PET-MAD-S 1.6 (machine-learned potential) predicts that YScInN3 (P3m1, No. 156) has an atomic volume of 12.8 Å³/atom.
DFT-LDA predicts that AlN (aluminum nitride) (-0.8% equibiaxial strain in (10-10)) (remark: without LO-TO splitting) has a highest Γ-point phonon frequency of 746 cm-1. When AlN (F-43m) is measured, the highest zone-centre phonon is 646 cm⁻¹ (film, infrared spectroscopic ellipsometry).
r2SCAN meta-GGA predicts that In3Ga (Cmmm, No. 65) (-1.5% equibiaxial strain in (100)) has a maximum distance from In to its first-shell neighbors of 3.263 Å and a lattice strain Δd/d_0 of the (100) planes of 1.333 %.
PET-MAD-S 1.6 (machine-learned potential) gives La2Pd2Bi (P4/mbm, No. 127) a ΔE_f of -1.01 eV atom⁻¹.
DFT (PBE) predicts that Ru4Ge3Si (R3, No. 146) (-2% equibiaxial strain in (11-20)) has a unit-cell parameter c of 8.166 Å, a density ρ of 9.691 g cm⁻³, a mean nearest-neighbor separation of 2.426 Å, a min. Ge–1NN distance of 2.434 Å, a maximum distance from Ge to its first-shell neighbors of 3.094 Å and a lattice strain Δd/d_0 of the (11-20) planes of 1.528 %.
WC predicts that In2Al4Sb3As3 (Cm, No. 8) (remark: doubtful) has a directional harmonic mean hole mass ⟨1/m_h*⟩⁻¹ of 0.339 mₑ.
DFT-LDA gives a freestanding sheet of Bi4S3Te3 (in-plane uniaxial ε = +1%, ⊥ shortest lattice translation) (remark: doubtful) a valence band maximum below the vacuum level of 5.55 eV.
PET-OMat-S (machine-learned potential) predicts that SnGe3 (P6_3mc, No. 186) has an atomic volume of 27.1 Å³/atom.
DFT (PBEsol) predicts that CaFe2S4 (I41/amd) (at 9 GPa) has a maximum spin magnetic moment on a single atom of 0.983 μB.
PW91 predicts that rock salt barium selenide (at p = 1 GPa) has an atomic volume of 36.0 Å³/atom. Experimentally, BaSe (Fm-3m) at ambient pressure has a volume of 35.94 Å³/atom (diffraction).
DFT (PBEsol) predicts that hcp Cd (P63/mmc) has a lowest optical phonon frequency at Γ (imaginary shown as negative) of 41.50 cm-1.
DFT (PBE) predicts that a sheet of SnPt2S6 has a theoretical band gap of 1.49 eV.
r2SCAN meta-GGA gives BaSrHf2O6 (Amm2, No. 38) (remark: doubtful) an atomic volume of 14.1 Å³/atom.
r2SCAN+D3(BJ)-ATM predicts that In2GeSiO7 (Cm, No. 8) (remark: doubtful: it includes the strain energy of another functional's geometry) has a ΔE_f of -2.20 eV atom⁻¹.
DFT-LDA predicts that La2Sc2InN5 (C2/m) (remark: doubtful: the gap is so narrow that the bands may be inverted) has a directional harmonic mean hole mass ⟨1/m_h*⟩⁻¹ of 0.694 mₑ.
PET-MAD-S 1.6+D3(BJ) (machine-learned potential) predicts that 2H-tungsten diselenide (+2% equibiaxial strain in (0001)) has an E_strained − E_unstrained of 11.41 meV per atom and a mean in-plane stress (negative in compression) of 4.248 GPa.
revPBE predicts that Rb6Cl5Br (Cmmm) (remark: doubtful: it includes the strain energy of another functional's geometry) has a ΔE_f of -1.78 eV atom⁻¹.
DFT (PBEsol) gives KLaTi2Se6 (P4/mmm, No. 123) a density ρ of 5.127 g cm⁻³, a mean nearest-neighbor separation of 2.659 Å, a unit-cell edge length a of 4.968 Å, a unit-cell parameter c of 9.811 Å and a ⟨d_NN⟩ (Ti site, 6-fold coordination) of 2.485 Å.
DFT (PBEsol) gives InBSb2 (P-4m2, No. 115) an electronic density of states near the Fermi level (within about 0.2 eV) of 0.128 states/eV per atom, an isotropic shear modulus μ (Hill approximation) of 27.97 GPa, a Hill Young's modulus E_H of 72.99 GPa, an elastic tensor component C11 of 95.80 GPa, an elastic tensor component C12 of 37.16 GPa and an elastic tensor component C13 of 47.70 GPa.
SevenNet-l3i5 (machine-learned potential) gives Cd2SeTe (P3m1, No. 156) (+2.25% equibiaxial strain in (0001)) an atomic volume of 34.1 Å³/atom.
DFT (PBEsol) predicts that Cd3ZnSe4 (Pm, No. 6) (at p = 4 GPa) has an atomic volume of 25.0 Å³/atom.
DFT (PBEsol) gives HfTi3Si4 (Pmmm, No. 47) (under uniaxial strain of -0.75% in the [001] direction) an atomic volume of 14.8 Å³/atom.
GFN1-xTB (tight binding) gives CoNi3Si4 (Pm) (+4.5% biaxial strain in the (010) plane) an atomic volume of 13.6 Å³/atom.
PET-OMAD-S (machine-learned potential) gives Mg3ZnTe4 (Cmmm, No. 65) (under uniaxial strain of +3% in the [001] direction) an atomic volume of 25.3 Å³/atom.